The (01-11) surface of SiPF7 (R3m) was studied in r²SCAN+rVV10, where its surface formation energy equals 0.10 J/m².

Within r²SCAN+rVV10, the (114) surface of LiThSb2 (I4/mmm) is found to have a work function of 3.73 eV.

Within r²SCAN, from the optical spectrum, CaTh3P3 (Pm-3m) is found to have a Drude plasma frequency of 3.57 eV.

Within r²SCAN, Ge3NbN5 (P-3m1) (remark: only rough, in a semimetal) is found to have an ω_p,mid/ω_p,max (principal values) of 0.99.

Within r²SCANh, CrGeRuO6 (P42nm) is found to have a mean atomic volume of 9.9 Å³/atom.

Within Boltzmann equation in r²SCAN+U+rVV10, CoMoTeO6 (P2_12_12) is found to have a wave-like tunneling fraction of the lattice thermal conductivity at 300 K from the Boltzmann transport equation with r2SCAN+U of 16.00 % and a mean fractional linewidth ⟨Γ/ω⟩ at T = 300 K from the r2SCAN+U phonon Boltzmann equation of 3.00 %.

SrCa2H6 (P-3m1) was studied in HSE06+D3, where its calculated bandgap equals 1.18 eV.

Within HSE06+D3, ordered W0.25Mo0.75Se0.5S1.5 (P-6m2) is found to have a total magnetic moment per atom of 0.00 μ_B/atom.

Ti5C4H (I4/m) (spin-orbit: if heavy) was studied in anisotropic Eliashberg theory in r²SCAN, where its T_c (anisotropic Eliashberg, r2SCAN, any SOC correction included) equals 1.5 K.

Within r²SCAN+rVV10, U2Mo (P6/mmm) is found to have a shear modulus μ of 88 GPa and a Young's modulus E of 230 GPa.

Within r²SCANh, LaScNb6O12 (P-31m) is found to have a static k value of 14.1.

Within full matrix elements in PBEsol, on HSE06's bands, MgIn2SiP4 (I-42m) (carriers: electrons) is found to have a full-matrix-element electron mobility of 660 cm²/(V s).

The (001) surface of Na2SbBr5 (P-1) was studied in r²SCAN+rVV10, where its surface formation energy equals 0.12 J/m².

The (0001) surface of MgHg2 (P6_222) was studied in r²SCAN, where its surface formation energy equals 0.29 J/m².

When Ga (Cmce) is measured, the cohesive energy is 277 kJ/mol (heat of sublimation). When Ga (alpha (A11), Cmce) is measured, the density is 5.91 g/cm³. fcc Ga was studied in r²SCAN, where its crystallographic density D_x equals 6.47 g cm⁻³, its cohesion energy equals 2.70 eV per atom and its DOS at E_F equals 0.40 per eV per atom.

Within r²SCAN, Cs4Dy3BiSe2S6 (R-3m) is found to have a mean atomic volume of 30.4 Å³/atom.

Within Boltzmann transport at a constant relaxation time (r²SCAN's bands fitted to HSE06's, with spin-orbit coupling), TiS2 (Cmce) (temperature: 600, bands: hse06, doping: 21) is found to have a Seebeck coefficient at 600 K and a hole concentration of 10²¹ cm⁻³ in the constant relaxation time approximation of 52 μV K⁻¹, a hole conductivity effective mass at p = 10²¹ cm⁻³ and 600 K of 0.45 m_0, a N_v*K* (p = 10²¹ cm⁻³, T = 600 K) of 2.7, a p-type power factor maximised over carrier concentration at 600 K for a 10 fs scattering time of 25.8 μW/(cm K²), a (S²σ)_max for hole doping along the highest-PF axis (CRTA, τ = 10 fs, T = 600 K) of 40.4 μW/(cm K²) and a thermoelectric power factor (PF) anisotropy ratio, best/worst axis, with hole doping optimised for the best axis (T = 600 K) of 13.5.

Within r²SCAN, L10 PdZn is found to have a crystallographic density D_x of 10.22 g cm⁻³, a formation energy ΔE_cp relative to the most competing phases of -69 meV atom⁻¹, a cohesion energy of 3.37 eV per atom and a DOS at E_F of 0.20 per eV per atom.

NiWN2 (P6_3/mmc) was studied in r²SCAN, where its crystallographic density D_x equals 11.79 g cm⁻³, its formation energy ΔE_cp relative to the most competing phases equals 30 meV atom⁻¹, its cohesion energy equals 5.87 eV per atom and its DOS at E_F equals 0.11 per eV per atom.

Within a symmetry test for piezoelectricity, NaI (P6_3/mmc) is found to have a maximum electromechanical coupling coefficient k_t² of 0.0 %, a d_33,max of 0.0 pC/N, a magnitude of the longitudinal piezoelectric coefficient d_33 along c of 0.0 pC/N, a maximum longitudinal piezoelectric constant e_33 of 0.00 C/m2, a largest transverse piezoelectric stress coefficient e31,f of a film clamped in plane of 0.00 C/m2 and a maximum longitudinal piezoelectric voltage coefficient of 0.0 mV m/N.

Within r²SCAN+U, La2BiFe3O9 (P3c1) is found to have a shear modulus μ of 75 GPa and a Young's modulus E of 193 GPa.

Within r²SCAN, the (120) surface of MgBe4Se5 (I-4) is found to have a valence band maximum below the vacuum level of 6.26 eV.

CaMg2P2 (P-3m1) was studied in DD-RSH-CAM, where its calculated DD-RSH-CAM minimum direct gap minus fundamental gap equals 1.03 eV.

CrBO3 (R-3c) (temperature: 300, grain: 20) was studied in Boltzmann equation in r²SCAN+U (remark: without scattering by spins), where its r2SCAN+U BTE lattice thermal conductivity κ_lat at 300 K, averaged over x, y and z equals 49.45 W/m-K, its smallest principal value of the lattice thermal conductivity tensor at 300 K from the Boltzmann transport equation with r²SCAN+U equals 46.43 W/m-K, its lattice thermal conductivity anisotropy κ_max/κ_min at 300 K (r2SCAN+U, BTE) equals 1.10 and its κ_l,avg at T = 300 K and grain size d = 20 nm from r²SCAN+U equals 13.1 W/m-K.

Experiment gives BeSiN2 (Pna21) a volume of 8.36 Å³/atom (diffraction). Within r²SCAN, chalcopyrite BeSiN2 (I-42d) is found to have a mean atomic volume of 8.3 Å³/atom.

Sr2Cu2O5 (Pnma) was studied in r²SCAN+U, where its crystallographic density D_x equals 4.82 g cm⁻³ and its formation energy ΔE_cp relative to the most competing phases equals 68 meV atom⁻¹.

CsBaHfNbO6 (F-43m) was studied in r²SCAN (remark: without LO-TO splitting), where its top zone-centre optical mode equals 788 cm^-1.

Measurements on Cu2ZnSiS4 (β) find an optical gap of 3.2 eV (powder, approximate, edge from α/β mixture, diffuse reflectance). kesterite Cu2ZnSiS4 was studied in an optimally tuned hybrid with spin-orbit coupling, where its calculated bandgap equals 3.24 eV.

Li2Mn3Co3NiGe3 (Imm2) was studied in r²SCAN, where its total magnetic moment per atom equals 1.06 μ_B/atom.

Within HSE06+D3, HfCl2 (P6_3/mmc) is found to have a formation enthalpy of -1.79 eV per atom.

CaMg3Ge4As8 (P-4) was studied in r²SCAN+rVV10, where its total magnetic moment per atom equals 0.00 μ_B/atom.

Within G₀W₀@r²SCAN (with r²SCAN's spin-orbit coupling added), Sr2MgTeO6 (I4/m) is found to have a calculated spin-orbit-corrected G0W0 minimum direct gap of 5.60 eV and a calculated energy difference between the lowest direct and fundamental quasiparticle gaps (G₀W₀ including spin–orbit coupling) of 0.00 eV.